Computed values

BeTe (Fm-3m) was studied in PET-OMAD-S (machine-learned potential), where its bulk modulus K equals 61 GPa. Measurements on BeTe (zinc blende (B3), F-43m) find a bulk modulus of 66.8 GPa (powder, 300 K).

Cd6S5Se (P-3m1) was studied in DFT (LDA), where its computed bandgap equals 0.00 eV.

Within rev-vdW-DF2, SnGeO2 (P4/nmm) is found to have a directional harmonic mean hole mass ⟨1/mh*⟩⁻¹ of 0.934 m_0.

MoVTa (P3m1) was studied in PW91, where its ΔEf equals -0.06 eV atom⁻¹.

Au2K2I3Cl3 (Fmm2) was studied in DFT-PBE, where its calculated density equals 4.189 g/cm³, its average nearest-neighbor distance equals 2.674 angstrom, its lattice parameter a equals 11.40 angstrom, its cell length b equals 11.50 angstrom, its c lattice constant equals 11.61 angstrom and its average distance from the K site to its 12 nearest neighbors equals 4.055 angstrom.

Within PET-OMAD-S (machine-learned potential), In7PAs3Sb3 (Imm2) (under biaxial strain of -3% in the (001) plane) is found to have a strain energy of 10.70 meV per atom and an average in-plane stress (σxx + σyy)/2 (tensile > 0) of -1.911 GPa.

Sn2GeSiO8 (Cmmm) was studied in DFT-PBE, where its computed lowest direct bandgap equals 1.283 eV.

Within DFT-PBE, a freestanding sheet of ZrS2 is found to have a lattice parameter a of 3.684 angstrom, an average nearest-neighbor distance of 2.574 angstrom, a thickness between the outermost atoms of 2.899 angstrom, a shortest Zr–neighbor distance in the first coordination shell of 2.574 angstrom and a longest Zr bond length in the first coordination shell of 2.574 angstrom.